Simulation summary

Compound	Symmetry	Theory	Result	measured
Gd3MnB7	Cmcm	r²SCAN	nearest neighbours (B–B) 1.72 Å; nearest neighbours (Mn–B) 2.26 Å; nearest neighbours (Gd–B) 2.64 Å	-
HoIBr2	C2/m	r2SCAN+rVV10	volume 36.8 Å³/atom	-
InK$_{3}$O$_{7}$Si$_{2}$	P6$_{3}$/mmc, hexagonal	r2SCAN+SOC	valence spin splitting 0.00 meV; valence spin splitting coefficient α 0.00 eV Å; conduction spin splitting 0.00 meV; conduction spin splitting coefficient α 0.00 eV Å	-
Cd$_{4}$Se$_{5}$Zn	R3m, rhombohedral	r2SCAN+rVV10 shifted to the HSE06 gap	refractive index at long wavelengths 2.49; electronic permittivity 6.21; refractive index at 589 nm 2.70; birefringence at long wavelengths 0.015; birefringence at 589 nm 0.050; onset of direct absorption at 1 per μm 1.62 eV	-
BrCl$_{3}$Pu$_{2}$	C2/m, monoclinic	r2SCAN+U	energy of formation -2.17 eV/atom	-
elpasolite CeCl6Cs2Na	-	r2SCAN+U	field gradient Vzz (Cs) 0.00 ×10²¹ V/m²; field gradient Vzz (Na) 0.00 ×10²¹ V/m²; field gradient Vzz (Ce) 0.00 ×10²¹ V/m²; field gradient Vzz (Cl) 2.05 ×10²¹ V/m²; field gradient's asymmetry (Cl) 0.00; quadrupole coupling size (Cl) 4.06 MHz	-
CaScAgSn	F-43m	r²SCAN	colour CIELAB (L*) 71; colour CIELAB (a*) 5; colour CIELAB (b*) -3; colour CIELAB (C*) 5	-
Ba$_{4}$InIrO$_{8}$	Cmmm, orthorhombic	r²SCAN	field gradient Vzz (In) -17.3 ×10²¹ V/m²; field gradient's asymmetry (In) 0.03; quadrupole coupling size (In) 322 MHz; highest NQR line (In) 53.7 MHz	-
InNb$_{3}$Ti$_{4}$	P4/mmm, tetragonal	r²SCAN	interband ε2 (3 eV) 17; interband ε2 (5 eV) 9.7	-
PbPd$_{2}$Sr$_{2}$	C2/c, monoclinic	r²SCAN	interband ε2 (3 eV) 7.2; interband ε2 (5 eV) 4.5	-
BiNi$_{6}$Y$_{12}$	Im$\bar{3}$, cubic	r²SCAN	mean Bader basin volume (Y) 20.4 Å³; mean Bader basin volume (Ni) 26.5 Å³; mean Bader basin volume (Bi) 48.4 Å³	-
AsSbSr$_{2}$Zn	Cmc2$_{1}$, orthorhombic	HSE06	computed least direct gap 1.37 eV; computed band gap with spin-orbit coupling 0.63 eV; computed least direct gap with spin-orbit coupling 1.31 eV	-
Ba$_{3}$O$_{9}$TaTi$_{2}$	P$\bar{3}$m1, trigonal	r²SCAN	mean spins with what they induce (Ti) 0.45 μB	-
MgSn(PO4)2	C2/m	r²SCAN	electron density of states mass 0.58 m_e; effective density of conduction states at 300 K 1.1e+19 per cm³; distance to the next conduction band 4.01 eV; hole mass 2.6 m_e; hole density of states mass 4.0 m_e; effective density of valence states at 300 K 2e+20 per cm³	-
MnSnSe4	C2/m	r2SCAN+rVV10	net moment 0.50 μB/atom	-
Ca$_{2}$S$_{3}$Y	Immm, orthorhombic	r²SCAN	reflectance (450 nm) 9 %; reflectance (550 nm) 3 %; reflectance (633 nm) 6 %; reflectance (650 nm) 12 %	-
As$_{2}$STi$_{5}$	Pbam, orthorhombic	r²SCAN	mean Bader charge (Ti) 1.11 e; mean Bader charge (As) -1.89 e; mean Bader charge (S) -1.76 e	-
Cs2In3	I4/mmm	r²SCAN	states at the Fermi level 0.031 per eV per atom	-
BaAsSe3	Pna21	r2SCAN+rVV10	energy of formation -1.00 eV/atom	-
Hf$_{3}$Pt$_{12}$Zr	P4/mmm, tetragonal	r²SCAN	volume 16.1 Å³/atom	-
N$_{4}$Na$_{2}$O$_{8}$Pd	Pna2$_{1}$, orthorhombic	r²SCAN	volume 13.1 Å³/atom	volume 13.28 Å³/atom (diffraction)
ZrIr5Al4	P4/mmm	r²SCAN	energy of formation -1.04 eV/atom	-
Mg3Au4Al2	C2/m	r²SCAN	absorption of a small sphere in water (400 to 700 nm) 14 μm²/μm³; absorption of a small sphere in water (700 to 1350 nm) 3.1 μm²/μm³	-
PoSe$_{3}$Si$_{2}$	Cm, monoclinic	HSE06	computed band gap 1.75 eV	-
Au$_{2}$SiY	Pnma, orthorhombic	r²SCAN	states at the Fermi level 0.30 per eV per atom	-
LaS$_{6}$Sb$_{3}$	P2$_{1}$/m, monoclinic	r2SCAN+rVV10	bulk modulus 33 GPa	-
Ca$_{2}$Ge$_{3}$Ni$_{4}$Rh	P$\bar{4}$m2, tetragonal	r²SCAN	elastic constant (C11) 163 GPa; elastic constant (C12) 64.2 GPa; elastic constant (C13) 107 GPa; elastic constant (C33) 168 GPa; elastic constant (C44) 48.4 GPa; elastic constant (C66) 31.5 GPa	-
BBr$_{2}$H$_{2}$N	Cmc2$_{1}$, orthorhombic	r2SCAN+rVV10	electron density of states mass 0.89 m_e; effective density of conduction states at 300 K 2.1e+19 per cm³; distance to the next conduction band 0.70 eV; hole mass 1.5 m_e; hole density of states mass 1.5 m_e; effective density of valence states at 300 K 4.8e+19 per cm³	-
AgCl$_{6}$RbY	C2, monoclinic	r2SCAN+rVV10	energy above hull 71 meV/atom; cohesive energy 3.69 eV/atom; density 2.93 g/cm³	-
PPtTi	Pnma, orthorhombic	r²SCAN	plasma frequency 1.05 eV; rms Fermi velocity 1.78 ×10⁵ m/s; resistivity times mean free path 87.7 ×10⁻¹⁶ Ω m²; lowest plasma frequency 0.77 eV; highest plasma frequency 1.31 eV; resistivity times mean free path along best axis 61.2 ×10⁻¹⁶ Ω m²	-
AuCuZr	I4mm, tetragonal	r²SCAN	resistivity times mean free path along worst axis 45.9 ×10⁻¹⁶ Ω m²	-
CNTi$_{6}$Zn$_{2}$	Fm$\bar{3}$m, cubic	r²SCAN	site moments (Ti) 0.06 μB	-